First-principles data

Task: estimate the r2SCAN result for Nb2Co2In in P4/mbm.
Answer: volume per atom 15 Å^3/atom

Task: estimate the r2SCAN result for Ta4SbAs3 in C2 (NSP calculation).
Answer: volume per atom 18 Å^3/atom

Task: estimate the HSEsol result for AuAgRb2Br6 in C2/m.
Answer: volume per atom 33 Å^3/atom

Experiment gives V2MnO6 (C2/m) a volume of 11.39 Å³/atom (diffraction).
Q: What does r2SCAN+U give for monoclinic V2MnO6?
A: The volume per atom is 11 Å^3/atom.

Q: What does PBE give for GeSi2O6 in C2?
A: The volume per atom is 14 Å^3/atom.

Task: estimate the r2SCANh result for ZnMg4O5 in R-3m.
Answer: volume per atom 9 Å^3/atom

Experimentally, MoB (I41/amd) has a volume of 10.23 Å³/atom (diffraction).
Q: What does r2SCAN give for tetragonal MoB?
A: The volume per atom is 10 Å^3/atom.

Q: What does r2SCAN give for WNi2Ir in Cmcm?
A: The volume per atom is 13 Å^3/atom.

Task: estimate the r2SCAN result for Ir6Nb3Lu5B4 in Pmmm.
Answer: volume per atom 15 Å^3/atom

Q: What does r2SCAN give for V4SiB4 in Immm?
A: The volume per atom is 9 Å^3/atom.

Experimentally, AgBaAs (P63/mmc) has a volume of 27.32 Å³/atom (diffraction).
Task: estimate the HSE06 result for AgBaAs in P-6m2.
Answer: volume per atom 28 Å^3/atom

Q: What does r2SCAN give for Cs3Hf2F11 in I4/mmm?
A: The volume per atom is 22 Å^3/atom.

Task: estimate the PBE result for Rh2LiB2 in Fddd.
Answer: volume per atom 14 Å^3/atom

Q: What does r2SCAN+rVV10 give for BiCdO2I in I4mm?
A: The volume per atom is 20 Å^3/atom.

Task: estimate the r2SCAN result for Al5Ba2 in Cmcm.
Answer: volume per atom 29 Å^3/atom

Task: estimate the r2SCAN result for OsLaGe3 in I4mm.
Answer: volume per atom 20 Å^3/atom